KSb4F13 (I4/m): calculated and measured properties

Volume. Measurements give 16.42 Å³/atom (diffraction). Calculations give 15.46 Å³/atom with r²SCAN+D3, 15.17 Å³/atom with r²SCAN+rVV10 and 15.8 Å³/atom with HSE06+D3.